| Formula | Symmetry | System | Method | Remark | Result | expt. |
|---|---|---|---|---|---|---|
| dibismuth triselenide | - | 2D form | PBE | - | ionization energy 6.12 eV | - |
| RuCoCu4Al6 | P2/m | at 6 GPa | MACE-MPA-0 (machine-learned potential) | - | volume 13.2 Å³/atom | - |
| Ge7Sn | Amm2 | - | PBE | - | volume 25.6 Å³/atom | - |
| Ta$_{2}$WMoSe$_{8}$ | P3m1, No. 156 | -1.5% isotropic strain within the (0001) plane | PBE+D3(BJ) | - | density of states within about 0.4 eV of the Fermi level 0.367 states/eV per atom; energy relative to the unstrained cell 6.612 meV/atom; mean in-plane stress, positive in tension -3.400 GPa | - |
| Sn3GeO4 | C2/m | - | rev-vdW-DF2 | - | mean electron mass 0.30 m_e | - |
| PbSrFeBiO$_{6}$ | F-43m, No. 216 | - | PBE | not the ground state | net moment 0.29 μB/atom | - |
| gallium monoarsenide | P6$_{3}$mc, No. 186 | lattice parameters set to InAs values | PBE | without LO-TO splitting | top optical phonon 195 cm-1 | unstrained GaAs (F-43m): highest zone-centre phonon = 268.2 cm⁻¹ (far-infrared ellipsometry) |
| BaSr2Ge3O9 | P4/mmm | +1.5% biaxial strain in the (110) plane | rigid-ion Morse (force field) | - | energy relative to the unstrained cell 6.467 meV/atom; mean in-plane stress, positive in tension 5.883 GPa | - |
| hcp Cu | P63/mmc | +1.6% biaxial strain in the (0001) plane, other dimensions held | GFN1-xTB (tight binding) | - | energy relative to the unstrained cell 3.493 meV/atom; mean in-plane stress, positive in tension 2.386 GPa | - |
| Ti$_{2}$SiGe | Pmma, No. 51 | - | PBEsol | - | longest distance from Ge to its first shell of neighbours 2.578 Å | - |
| AlB2-type tantalum diboride | P6/mmm, No. 191 | +0.75% isotropic strain within the (0001) plane | PET-OMat-S (machine-learned potential) | without LO-TO splitting | top optical phonon 750 cm-1 | - |
| tin(IV) oxide | P6$_{2}$22, No. 180 | - | RPBE | - | volume 23.7 Å³/atom | SnO2 (P42/mnm): volume = 11.92 Å³/atom (diffraction) |
| marcasite-type nickel diantimonide | - | -1.5% biaxial (010) strain at constant perpendicular cell length | PBE | - | density of states within about 0.2 eV of the Fermi level 0.422 states/eV per atom; energy relative to the unstrained cell 6.493 meV/atom; mean in-plane stress, positive in tension -3.300 GPa | - |
| YInGa2O6 | Cm | +1.2% uniaxial strain along [100] | PBE | - | volume 12.8 Å³/atom | - |
| Zr$_{3}$N$_{2}$O$_{3}$ | Cmc2$_{1}$, No. 36 | -0.75% isotropic strain within the (001) plane | AM05 | doubtful | hole mass (harmonic mean over directions) 1.807 m_e | - |
| Mn$_{3}$PtN | R-3m, No. 166 | +2% isotropic strain within the (10-10) plane | PBEsol | - | strain normal to the (10-10) plane -2.995 % | - |
| hafnium titanate | P-4m2, No. 115 | - | CHGNet 0.3.0 (machine-learned potential) | - | lowest optical phonon at the zone centre (negative if imaginary) -109.5 cm⁻¹ | - |
| SnSi$_{3}$C$_{2}$Ge$_{2}$ | Cm, No. 8 | - | GFN1-xTB (tight binding) | - | density of states within about 0.2 eV of the Fermi level 0.048 states/eV per atom | - |
| MgSn$_{3}$Cd$_{2}$O$_{6}$ | P4mm, No. 99 | pressure: 4.5 GPa | PBE+D3(BJ) | - | change in volume -9.807 % | - |
| double perovskite caesium silver indium bromide | - | - | LDA | - | volume 30.8 Å³/atom | - |
| WVC | Pna2$_{1}$, No. 33 | - | PET-OMat-S (machine-learned potential) | without LO-TO splitting | top optical phonon 763 cm-1 | - |
| Zn$_{4}$Ta$_{2}$O$_{9}$ | P-3c1, No. 165 | +3% isotropic strain within the (10-10) plane | LDA | doubtful | hole mass (harmonic mean over directions) 1.494 m_e; energy relative to the unstrained cell 14.79 meV/atom | - |
| ZrTi$_{3}$O$_{8}$ | P-4m2, No. 115 | -3.6% biaxial (110) strain at constant perpendicular cell length | r2SCAN | - | energy relative to the unstrained cell 43.98 meV/atom; mean in-plane stress, positive in tension -16.64 GPa | - |
| tetragonal calcium titanium trioxide | - | - | PBEsol | doubtful: it includes the strain energy of another functional's geometry | energy relative to the Cmcm structure 6.30 meV/atom | - |